DFT results

| Compound | Symmetry | System | experimental value | Theory | Remark | Result |
|---|---|---|---|---|---|---|
| purple gold (AuAl2) | - | (3 1 1) surface plane, film 9.1 angstroms in thickness | - | DFT-r2SCAN | - | density of states within about 0.2 eV of the Fermi level 0.458 states/eV per atom |
| HfNi6Ge6 | P6/mmm | (10-11) surface, 7.6 Å film | - | DFT-r2SCAN | - | density of states within about 0.2 eV of the Fermi level 0.740 states/eV per atom |
| GeNiO3 | R-3 | (0001) surface plane, film 4.5 angstroms in thickness | - | LDA+U+SOC | - | calculated band gap 2.8 eV |
| CrEuO4 | I4_1/amd | - | a = 7.223, c = 6.33 Å (diffraction) | DFT-PBEsol | - | lattice constant a 7.293 Å; lattice constant c 6.303 Å; density 5.310 g/cm³; mean distance to the nearest neighbour 1.788 Å; shortest distance between two atoms 1.667 Å |
| GaSb (gallium antimonide) | I-4m2 | (1 0 0) surface plane, film 8.2 angstroms in thickness | - | SevenNet-l3i5 (machine-learned potential) | - | surface energy 0.3 J/m² |
| Ge11Si | R3 | neutral missing germanium atom (site 3 of 7), in the silicon-rich limit, using a cell of 48 atoms | - | DFT-HSE06 | doubtful: it includes the strain energy of another functional's geometry | formation energy 3.4 eV |
| Co4NbW | F-43m | - | - | SevenNet-l3i5 (machine-learned potential) | - | volume 12 Å³ per atom |
| O8SiTi3 | Cm | vanadium on the titanium site (5-fold site), site fraction 1/9 | - | DFT-PBEsol | - | net spin moment of the cell 1 μB |